{"formula": "Na₃OBr", "sg": "Pm3̄m, #221", "xc": "r²SCAN", "volume [Å³/atom]": 18.6}
{"formula": "L10 PdZn", "sg": "P4/mmm", "xc": "r²SCAN", "volume [Å³/atom]": 13.9, "lab value": "volume = 14.06 Å³/atom (diffraction)"}
{"formula": "WTi₁₅S₃₂", "sg": "R3̄m, #166", "xc": "r2SCANh", "volume [Å³/atom]": 19.7}
{"formula": "BaHfB₂O₆", "sg": "R3̄, #148", "xc": "r²SCAN", "volume [Å³/atom]": 13.0, "lab value": "BaHfB2O6 (R3c): volume = 13.00 Å³/atom (295 K, diffraction)"}
{"formula": "Sn₃In₃RhNi₅", "sg": "Pmm2, #25", "xc": "r²SCAN", "volume [Å³/atom]": 17.4}
{"formula": "Ge3Te4", "sg": "R-3m", "xc": "optB88-vdW", "volume [Å³/atom]": 28.3}
{"formula": "RhLaS₃", "sg": "Pnma, #62", "xc": "r2SCAN+rVV10", "volume [Å³/atom]": 19.3}
{"formula": "Sn₆SiO₈", "sg": "P6₃mc, #186", "xc": "r²SCAN", "volume [Å³/atom]": 18.4, "lab value": "volume = 18.77 Å³/atom (diffraction)"}
{"formula": "ZnLa₂BaS₅", "sg": "I4/mcm, #140", "xc": "r2SCAN+rVV10", "volume [Å³/atom]": 24.0, "lab value": "volume = 24.20 Å³/atom (diffraction)"}
{"formula": "Pd₂CaP₂", "sg": "I4/mmm, #139", "xc": "r²SCAN", "volume [Å³/atom]": 16.7}
{"formula": "BiAc₂Te", "sg": "Pmmn, #59", "xc": "r²SCAN", "volume [Å³/atom]": 39.4}
{"formula": "CaHf(BO3)2", "sg": "R-3", "xc": "HSE", "volume [Å³/atom]": 11.3}
{"formula": "VMg₄O₅", "sg": "I4/m, #87", "xc": "r2SCAN+rVV10", "volume [Å³/atom]": 9.3}
{"formula": "Fe2Mo3O12", "sg": "Pbcn", "xc": "r²SCAN", "volume [Å³/atom]": 16.5}
{"formula": "WCrO₄", "sg": "C2/m, #12", "xc": "r²SCAN", "volume [Å³/atom]": 10.4}
{"formula": "Zn₈Mg₂₃GeS₃₂", "sg": "P4̄2m, #111", "xc": "r2SCANh", "volume [Å³/atom]": 22.0}
{"formula": "V₁₆Se₁₅Br", "sg": "Cm, #8", "xc": "r²SCAN", "volume [Å³/atom]": 18.6}
{"formula": "GaCaP", "sg": "Pnma, #62", "xc": "r2SCAN+rVV10", "volume [Å³/atom]": 21.5}
{"formula": "CuPd₅Ba₁₂", "sg": "C2/m, #12", "xc": "r2SCAN+rVV10", "volume [Å³/atom]": 45.3}
{"formula": "AuBiSb", "sg": "C2", "xc": "r2SCAN+rVV10", "volume [Å³/atom]": 28.3}
{"formula": "BiLuTe₃", "sg": "R3m, #160", "xc": "r2SCAN+rVV10", "volume [Å³/atom]": 33.6}
{"formula": "Ta₂SrO₆", "sg": "Pnma, #62", "xc": "r²SCAN", "volume [Å³/atom]": 13.2, "lab value": "volume = 13.12 Å³/atom (diffraction)"}
{"formula": "Y₂Si₃", "sg": "P1̄, #2", "xc": "r²SCAN", "volume [Å³/atom]": 20.5}
{"formula": "ZnCuAgSiTe₄", "sg": "I4̄, #82", "xc": "r2SCAN+rVV10", "volume [Å³/atom]": 27.7}
{"formula": "In₂Ti₅", "sg": "P2₁/m, #11", "xc": "r²SCAN", "volume [Å³/atom]": 18.4}
{"formula": "cubic NbSrO₃", "xc": "r2SCAN+rVV10", "volume [Å³/atom]": 13.1, "lab value": "NbSrO3 (Pnma): volume = 13.07 Å³/atom (diffraction)"}
{"formula": "InZnAsTe", "sg": "R3m, #160", "xc": "r²SCAN", "volume [Å³/atom]": 28.6}
{"formula": "Pb₃SrS₄", "sg": "Cmmm, #65", "xc": "r2SCAN+rVV10", "volume [Å³/atom]": 26.5}
{"formula": "CuSrTe₂", "sg": "P2₁/c, #14", "xc": "r²SCAN", "volume [Å³/atom]": 28.0}
{"formula": "Hf₃Sc₂N₄", "sg": "Immm, #71", "xc": "r²SCAN", "volume [Å³/atom]": 12.8}
{"formula": "Hg8Zn3TiTe12", "sg": "P1", "xc": "r2SCAN+rVV10", "volume [Å³/atom]": 32.8}
{"formula": "InMg₂SbN₄", "sg": "Pmn2₁, #31", "xc": "r²SCAN", "volume [Å³/atom]": 13.9}